At the PBE level, Al₄CuNi (Cmmm) (in the PtCuAl₄ lattice) shows an average DOS within approximately ±0.2 eV of the Fermi level of 0.359 states/eV per atom.
According to r2SCAN, PtIrTa₅Nb (Pmm2) (in the NbMo₅IrPt lattice) has an average DOS within approximately ±0.2 eV of the Fermi level of 0.635 states/eV per atom.
According to optB88-vdW, FeC₂N₂S₂ (P-1) ((001) plane strained biaxially by +1.6%, remaining dimensions unchanged) has a magnetization M of 0.00 μB per atom.
At the r2SCAN level, ScPb2TaO6 (Pmm2) (-1% uniaxial strain along [100]) shows a ΔE vs. the undeformed cell of 0.998 meV/atom and a uniaxial stress (tension positive) of -2.239 GPa.
According to GFN1-xTB (tight binding), TiMoS4 (Pm) has a bulk elastic modulus of 50 GPa.
At the PBEsol level, Sc4In3AlN8 (Pm) shows a volume of 11.4 Å³/atom.
At the r2SCAN level, MgGeN2 (R3m) shows an electron band mass of 0.15 m₀.
At the GFN1-xTB (tight binding) level, 21R-silicon carbide (under biaxial strain of -2% in the (0001) plane) shows an electron band mass of 0.58 m₀. Experiment gives unstrained SiC (phase not stated) an electron mass of 0.6 m_e (mean value).
At the PBEsol level, PdMn (C2/m) (pressure: 12 GPa) shows a distance from palladium to the furthest atom in its first coordination sphere of 2.803 Å and a volumetric strain of -6.674 %.
At the revTPSS level, CdPbSeTe (R3m) shows a volume of 28.2 Å³/atom.
According to LAK, ZrSi₃C₂Ge₂ (R3m) (pressure: 10 GPa) (remark: doubtful) has an average DOS within approximately ±0.2 eV of the Fermi level of 0.300 states/eV per atom.
According to PET-MAD-S 1.6 (machine-learned potential), AlB2N3 (Cmc21) (at 8 GPa) has a volume of 7.0 Å³/atom.
According to PBE, Ni₅PtPd₂ (P4/mmm) (in the Mn₂PtNi₅ lattice) has an average DOS within approximately ±0.2 eV of the Fermi level of 1.491 states/eV per atom, a spin polarization P close to the Fermi level of -68.90 % and a largest atomic spin magnetic moment of 0.709 μ_B.
According to rev-vdW-DF2, RuWP₂I₂ (P-6m2) has a density ρ of 8.132 g/cm³, an average distance from each atom to its closest neighbor of 2.600 Å, a length of lattice vector a of 3.384 Å, a c lattice constant of 12.37 Å and an average Ru-site bond length (6 nearest neighbors) of 2.383 Å.
At the LDA (VWN) level, TiSiC2 (R3m) (on the lattice of ZrSiC2) (remark: doubtful) shows an electron band mass of 0.80 m₀.
According to PET-OMat-S (machine-learned potential), R-niobium pentoxide (+2% [100] uniaxial strain) has a volume of 14.8 Å³/atom. When unstrained Nb2O5 (C2/m) is measured, the volume is 14.64 Å³/atom (diffraction).
At the r2SCAN level, an ultrathin sheet of In₄TeSe₂S shows a harmonic average of the effective mass of holes over crystal directions of 0.273 m₀.
At the MACE-MPA-0 (machine-learned potential) level, Cd₃Nb₂P₄ (P-43m) shows a vL (polycrystal) of 4.651 km/s, a polycrystalline transverse sound velocity of 2.107 km/s and an elastic-constant Debye temperature TD of 249.9 K.
At the PBE+D3(BJ) level, B₂NP (P-6m2) shows a length of lattice vector a of 2.911 Å, a c lattice constant of 7.156 Å, a density ρ of 2.106 g/cm³ and an average distance from each atom to its closest neighbor of 1.681 Å.
According to HSE06, Sc₂YLaO₆ (P-3m1) (under biaxial strain of +3% in the (10-10) plane) has a theoretical band gap of 4.80 eV.
At the PBE level, AlFeDy (Amm2) shows a volume of 18.0 Å³/atom.
According to PBEsol, AlCrTiC (P3m1) (pressure: 6 GPa) has an average DOS within approximately ±0.4 eV of the Fermi level of 0.598 states/eV per atom.
At the PET-OMat-S+D3(BJ) (machine-learned potential) level, CdCaI₄ (C2/m) shows a heat of formation of -1.40 eV atom⁻¹.
At the PBE level, Al₄W₉Ti₃ (C2) (under biaxial strain of +0.8% in the (001) plane) shows an average DOS within approximately ±0.4 eV of the Fermi level of 0.728 states/eV per atom, a ΔE vs. the undeformed cell of 2.664 meV/atom and a half-trace of the in-plane stress tensor (compression negative) of 3.588 GPa.
At the PBEsol+U level, Rb2AuCuO4 (Amm2) shows an electron band mass of 1.53 m₀.
According to PBE, Sn₂GeTe₃ (P-3m1) ([1-100], [11-20] shear strain component = +1.8%) has a ΔE vs. the undeformed cell of 1.042 meV/atom and a tangential stress of 0.601 GPa.
According to PBEsol, B2 ZrRu (Pm-3m) has a volume of 16.9 Å³/atom. When ZrRu (Pm-3m) is measured, the volume is 17.21 Å³/atom (diffraction).
According to PBE, WHfSi₄ (F222) (remark: doubtful: it includes the strain energy of another functional's geometry) has a heat of formation of -0.34 eV atom⁻¹.
According to PBE, CrW₂N₃ (P-6m2) (in the W₂MoN₃ lattice) has a ρλ figure of merit for basal-plane transport of 14.56 10⁻¹⁶ Ω m² and a ρ0 × λ (∥ c) of 24.87 10⁻¹⁶ Ω m².
According to r2SCAN, ordered Ga₀.₅In₀.₅N (P3m1) has a density ρ of 6.532 g/cm³, an average distance from each atom to its closest neighbor of 1.998 Å, a length of lattice vector a of 3.365 Å, a c lattice constant of 5.510 Å and an average In-site bond length (4 nearest neighbors) of 2.125 Å.
According to PBE, Cr3FeSi4 (R3) has a heat of formation of -0.34 eV atom⁻¹.
According to PBE, Ca2TiSnO6 (P4/mmm) has a heat of formation of -2.55 eV atom⁻¹.